Simulation summary

Compound & Symmetry & System & Theory & Remark & Result & expt. \\
\hline
Zr₂Ag & I4/mmm & - & PET-OMat-S (machine-learned potential) & - & formation energy -0.12 eV per atom & - \\
HAlO2 & - & sheet & r2SCAN+D4 & - & E_vac − E_CBM 0.97 eV & - \\
TiGe & F4̄3m & - & HSE & - & theoretical band gap Eg 0.65 eV & - \\
Ni₂OSe & R3̄m & - & GGA-PBEsol & - & formation energy -0.30 eV per atom & - \\
Ruddlesden-Popper Sr₂ZrO₄ & - & -1.6% uniaxial strain along [001] & HSE06@PBE & - & theoretical min. direct gap 5.185 eV & - \\
ordered Ba₀.₅Sr₀.₅HfO₃ & P4/mmm & - & PBE+U & - & theoretical min. direct gap 3.939 eV & - \\
Hf4Zr3Sn & Pmm2 & - & GGA-PBEsol & - & cell volume per atom 21.8 Å³ per atom & - \\
P4S3Se3 & Cm & -1.2% biaxial strain in the (001) plane & RPBE+D3 & - & theoretical band gap Eg 0.00 eV & - \\
Gd₂Pd₂Ge & Fdd2 & - & PBE+U & - & cell volume per atom 21.4 Å³ per atom & - \\
Sn₆C₅Ge & P31m & - & DFT-LDA & - & formation energy 0.80 eV per atom & - \\
trigonal BaSi2 & P-3m1 & - & PET-OMat-S (machine-learned potential) & - & C44 47.60 GPa; ν_VRH 0.248; polycrystalline P-wave velocity 4.612 km s⁻¹; vt (polycrystal) 2.671 km s⁻¹; Debye characteristic temperature from elastic data 298.8 K & BaSi2 (Pnma): longitudinal speed of sound = 4.1 km/s (measured sound velocity), Debye temperature = 260 K \\
ordered Ta₀.₅Nb₀.₅MoP₂ & Imm2 & - & PET-OMat-S (machine-learned potential) & - & cell volume per atom 15.2 Å³ per atom & - \\
InS & Pnnm & started as P21/c & DFT-LDA & doubtful: it relaxed to a cell whose proportions differ from the given one's by over 8% & cell volume per atom 22.0 Å³ per atom & volume = 23.29 Å³/atom (diffraction) \\
TaVS₅ & Pm & at 1.5 GPa & GGA-PBEsol & - & density of states within about 0.2 eV of the Fermi energy 0.466 states/eV per atom & - \\
In₃Sn & Pmmn & - & GGA-PBE & - & cell volume per atom 28.1 Å³ per atom & - \\
rock-salt LiCl & - & +4.5% biaxial strain in the (110) plane & r²SCAN & - & total energy per atom referenced to zero strain 14.93 meV/atom; mean biaxial stress (tension positive) 2.962 GPa & - \\